Calculated properties

compound; space group; system; method; theoretical bandgap [eV]; experimental value
trigonal ordered SnTe0.25S1.75; No. 156; under biaxial strain of +3% in the (0001) plane; evGW0@r²SCAN; 1.7; -
monoclinic Ag1 Se2 Y1; No. 12; under biaxial strain of -3% in the (100) plane; r2SCAN; 1.8; -
monoclinic C5H8O3S2; No. 14; -; rVV10; 2.8; -
monoclinic Cu1 Ni1 O2; No. 15; -; AM05; 0.0; Cu1 Ni1 O2 (phase not stated): band gap = 2.4 eV (sol-gel film, grain size 115 nm)
rhombohedral Bi1 Ge1 Te3; No. 148; -; B1WC; 1.0; -
monoclinic S4 Sn1 Zr1; No. 12; at the lattice parameters of ZrTiS4; r²SCAN+D3(BJ); 0.3; -
Mg6TiO8; Fm-3m; +2% uniaxial strain along [001], other dimensions held; PBEsol; 3.6; -
orthorhombic As2 B1 In2 Sb1; No. 44; +0.5% [100] uniaxial strain; HSE06; 0.0; -
orthorhombic Se; No. 63; -; DSH; 1.8; Se (trigonal, P3121): band gap = 1.87 eV
monoclinic Ru1 Si4 Zr4; No. 12; -; TM; 0.0; -
wurtzite GaP; -; -; B1WC; 2.2; GaP (wurtzite, P63mc): band gap = 2.13 eV (nanostructure, 4 K)
monoclinic Ge2 O3 Zn1; No. 11; at the lattice parameters of Sn2ZnO3; r²SCAN0; 3.3; -
cotunnite HfO2; -; +1% [010] uniaxial strain; GW (G0W0@HSE06); 5.3; HfO2 (phase not stated): band gap = 6.0 eV (gate dielectric)
triclinic Br3 I1; No. 2; -; HSE06+D3; 2.3; -
rhombohedral B2 Ba1 O6 Pb1; No. 148; -; HSE06; 3.7; -
monoclinic Br3 Cl2 Cs2 Ge1 I1; No. 8; -; r2SCAN; 0.8; -